Calculations on SnCdZn4O6 (space group R3) with WC yield a volume of 13 Å³ per atom.
Calculations on Pb2SnTiO6 (space group P4mm) with DFT (PBEsol) yield a volume of 13 Å³ per atom.
With AM05, we obtain for L12 AgCu3 (space group Pm-3m, cubic) (+2% biaxial strain parallel to (001)) a volume of 13 Å³ per atom.
With DFT (PBEsol), we obtain for IMgScSe2 (space group I-4m2, tetragonal) a volume of 29 Å³ per atom.
Calculations on Ga2NP (space group P3m1, trigonal) (+1% biaxial strain parallel to (0001)) with PET-OMAD-S (machine-learned potential) yield a volume of 16 Å³ per atom.
With SevenNet-0 (machine-learned potential), we obtain for AlGaIn2Se6 (space group P-6m2, hexagonal) a volume of 25 Å³ per atom.
Calculations on Ge4NbTa3 (space group Pmmm, orthorhombic) with DFT (PBE) yield a volume of 17 Å³ per atom.
Calculations on CGePb2 (space group P3m1, trigonal) with vdW-DF yield a volume of 27 Å³ per atom.
Calculations on AlAs2Ga (space group Pmn21, orthorhombic) with DFT-LDA yield a volume of 22 Å³ per atom.
With PBE+D3(BJ), we obtain for Ba2CaH8Sn (space group P4mm, tetragonal) a volume of 15 Å³ per atom.
Calculations on GeSi2Sn (space group P-4m2, tetragonal) (-1.5% biaxial strain parallel to (001)) with DFT (PBE) yield a volume of 24 Å³ per atom.
Calculations on In2NTe (space group Ama2, orthorhombic) with DFT-LDA yield a volume of 26 Å³ per atom.
With GFN1-xTB (tight binding), we obtain for Se8SiTi3 (space group C2/m, monoclinic) a volume of 19 Å³ per atom.
Calculations on Co6Ge5SiZr (space group P6mm, hexagonal) (at 10 gigapascals) with MACE-MPA-0 (machine-learned potential) yield a volume of 13 Å³ per atom.
With DFT (r2SCAN), we obtain for tantalum mononitride (space group P63/mmc, hexagonal) (-1% biaxial strain parallel to (11-20)) a volume of 11 Å³ per atom. When unstrained TaN (P63/mmc) is measured, the volume is 9.89 Å³/atom (diffraction).
Calculations on Al2GaO6Sc (space group R3, rhombohedral) with DFT (PBEsol) yield a volume of 10 Å³ per atom.